half-Heusler TiCoSb by WC → average volume per atom 16.5 A^3/atom
monoclinic ScInSi2O7 (space group C2) by PET-OMAD-S (machine-learned potential) → average volume per atom 11.8 A^3/atom
tetragonal K2PtBr4 (space group P4/mmm), -2% (001) biaxial strain by DFT (r2SCAN) → average volume per atom 33.0 A^3/atom
tetragonal TiSiC2 (space group P-4m2), -2% (110) biaxial strain by PET-OMat-S (machine-learned potential) → average volume per atom 11.8 A^3/atom
wurtzite BN, P = 5 GPa by MACE-MPA-0 (machine-learned potential) → average volume per atom 5.8 A^3/atom; vs experimental value: BN (F-43m) at ambient pressure: volume 5.91 Å³/atom (diffraction)
InSb by DFT (PBEsol) → average volume per atom 34.7 A^3/atom; vs experimental value: volume 33.85 Å³/atom (diffraction)
tetragonal MgZn2O3 (space group I4/mmm), uniaxial strain ∥ [001]: -1.5% by PET-OMat-S (machine-learned potential) → average volume per atom 10.0 A^3/atom
2H-SnS2 (space group P-3m1), +1.5% biaxial strain in the (0001) plane by DFT-LDA → average volume per atom 22.1 A^3/atom
Cu (space group Fm-3m) by MEAM (force field) → average volume per atom 11.8 A^3/atom; vs experimental value: volume 11.58 Å³/atom (diffraction)
pyrite-type MgTe2 (space group Pa-3) by BLYP → average volume per atom 32.1 A^3/atom; vs experimental value: volume 28.89 Å³/atom (diffraction)
hexagonal CdCuP (space group P63/mmc) by PET-OMat-S (machine-learned potential) → average volume per atom 17.4 A^3/atom
trigonal ordered In0.5Al0.5As0.5Sb0.5 (space group P3m1) by DFT (PBE) → average volume per atom 29.7 A^3/atom
fcc Ca (space group Fm-3m) by MEAM (force field) → average volume per atom 43.4 A^3/atom; vs experimental value: volume 43.63 Å³/atom (299 K, diffraction)
NbAgCuAl (space group P4mm) by SevenNet-0 (machine-learned potential) (remark: doubtful: it relaxed to a cell whose proportions differ from the given one's by over 8%) → average volume per atom 14.9 A^3/atom
tetragonal ordered Ta0.5Nb0.5P (space group P4/mmm) by r2SCAN+SOC → average volume per atom 16.1 A^3/atom
MgCdO2 (space group P4/mmm) by DFT-LDA → average volume per atom 11.2 A^3/atom